DFT results

LDA predicts that Heusler MnCo2Si [Fm-3m] (-2% biaxial strain in the (111) plane) (remark: doubtful: the average over energy may be far from the value at the Fermi level itself, and can even change the other way) has an electronic density of states near the Fermi level (within about 0.2 eV) of 0.425 states/eV per atom, an average electron speed at the Fermi level of 3.979 10⁵ m/s and a spin polarization ratio near the Fermi energy of 31.81 %.

PBEsol+SOC gives monoclinic CoIrPt$_2$Cu$_2$ [C2/m] an electronic density of states near the Fermi level (within about 0.2 eV) of 1.074 states/eV per atom, a highest spin moment of any atom of 1.806 Bohr magnetons and a maximum magnitude of the site-projected orbital moment of 0.047 Bohr magnetons.

r²SCAN+SOC gives Ti2Cu2GeSiSb2 [P-4m2] an electronic density of states near the Fermi level (within about 0.2 eV) of 0.288 states/eV per atom.

MEAM (force field) predicts that monoclinic FeCo$_4$Ni$_8$ [C2/m] has a lowest zone-centre optic mode frequency (negative when imaginary) of 93.87 cm-1.

r²SCAN gives orthorhombic In$_7$Pb$_5$ [Pmm2] (biaxial ε$_∥$ = +1.5%, (001) plane) an atomic volume of 28.9 Å3/atom.

LDA gives monoclinic K$_4$CdZnSn$_2$ [C2/m] (remark: doubtful: the gap is so narrow that the bands may be crossed or inverted) a calculated energy gap of 0.03 eV.

GW (G₀W₀@r²SCAN) predicts that monoclinic Sn$_3$Si$_3$N$_8$ [C2] (ε = +1.5% along [001], all other strain components zero) has a calculated lowest direct band-gap energy E$_{dir}$ of 2.906 eV.

LDA gives trigonal SnPt$_2$SSe$_5$ [P3m1] (remark: doubtful: it includes the strain energy of another functional's geometry) a ΔH$_f$ of -0.39 eV per atom.

r²SCAN+D3(BJ) predicts that HfSe3 [P21/m] has an a-axis length of 5.393 angstrom, a unit-cell parameter b of 3.717 angstrom, a lattice constant c of 9.439 angstrom, a crystallographic density D$_x$ of 7.358 g/cc, an average nearest-neighbor distance of 2.528 angstrom and a lattice angle β of the conventional cell of 97.62 °. In experiments on it, a = 5.379 Å (295 K, powder X-ray diffraction, on the paper's own axes).

MACE-MPA-0 (machine-learned potential) gives rhombohedral Sc$_2$AsS [R-3m] an atomic volume of 19.2 Å3/atom.

HSE predicts that trigonal Pd$_2$AuCuSn$_4$ [P-3m1] has a ΔH$_f$ of -0.37 eV per atom.

HSE predicts that monoclinic Cs$_2$H$_2$Te [C2/c] (remark: doubtful) has a reciprocal of the direction-averaged inverse hole effective mass of 2.322 mₑ.